First-principles data

We ran DFT-HSE06 on HfN₄Ti₃ (I4/mmm) and found that its atomic volume is 10.0 Å^3/atom.

We ran vdW-DF3-opt1 on CoPt2Al4 (R-3m) (+2.4% biaxial strain in the (0001) plane) and found that its atomic volume is 15.1 Å^3/atom.

We ran DFT (LDA) on La₂O₃Y (P3̄m1) and found that its atomic volume is 15.1 Å^3/atom.

When FrPdH (Cmcm) is calculated with DFT-r2SCAN, the atomic volume is 27.6 Å^3/atom.

When KLiS₂Sn (C2/m) (pressurized to 3 GPa) is calculated with DFT-PBEsol, the atomic volume is 22.5 Å^3/atom.

We ran r2SCAN+rVV10 on FRuS (P3m1) and found that its atomic volume is 15.2 Å^3/atom.

When HfSe₃TeZr (P3m1) (uniaxial strain ∥ [11̄00]: -2.25%) is calculated with HSE06+D3(BJ), the atomic volume is 24.4 Å^3/atom.

We ran rMS-RPBEl on OSc₃Si (Pm3̄m) and found that its atomic volume is 16.4 Å^3/atom.

We ran DFT-r2SCAN on In4NAs3 (P3m1) and found that its atomic volume is 25.0 Å^3/atom.

When K2CdGeCl6 (R3) is calculated with PET-OMat-S (machine-learned potential), the atomic volume is 28.6 Å^3/atom.

When AsBeGeP (Cc) is calculated with DFT-PBEsol, the atomic volume is 18.4 Å^3/atom.

We ran Hartree-Fock on Hg5Se4Te (R3m) and found that its atomic volume is 32.7 Å^3/atom.

We ran DFT-PBEsol on LaSe₂Y (P4/mmm) and found that its atomic volume is 25.3 Å^3/atom.

When MoNb₃Ru₂ (Cmmm) (+0.75% (001) biaxial strain) is calculated with PET-MAD-S 1.6 (machine-learned potential), the atomic volume is 16.3 Å^3/atom.

We ran HSEsol+SOC on LaNPZn (R3m) and found that its atomic volume is 19.4 Å^3/atom.

We ran rVV10 on BiSBr (P21/m) and found that its atomic volume is 30.7 Å^3/atom. Experimentally, BiSBr (Pnma) has a volume of 26.00 Å³/atom (diffraction).

When GeSe2O6 (P21/c) is calculated with DFT-r2SCAN, the atomic volume is 14.2 Å^3/atom.

When CO₃Sr (R3m) (-2.25% (112̄0) biaxial strain) is calculated with DFT-r2SCAN, the atomic volume is 12.4 Å^3/atom. When unstrained CO3Sr (Pnma) is measured, the volume is 12.76 Å³/atom (diffraction).

When B2 AlRh (Pm3̄m) is calculated with r2SCAN+rVV10, the atomic volume is 13.2 Å^3/atom.

When S₂SeSr₃ (P3̄m1) is calculated with PET-OMat-S (machine-learned potential), the atomic volume is 29.0 Å^3/atom.

When In₄Ti₅Zn₂Zr (I4mm) is calculated with DFT-r2SCAN, the atomic volume is 18.2 Å^3/atom.

We ran optB88-vdW on Cu₂Ga₂YZr (P6̄m2) and found that its atomic volume is 18.0 Å^3/atom.

When 4H-CSi (-1% (101̄0) biaxial strain) is calculated with Tersoff (force field), the atomic volume is 9.9 Å^3/atom. Experiment gives unstrained CSi (R3m) a volume of 10.35 Å³/atom (diffraction).

When Hg2Cd2Se2TeS (P1) is calculated with DFT-HSE06, the atomic volume is 29.7 Å^3/atom.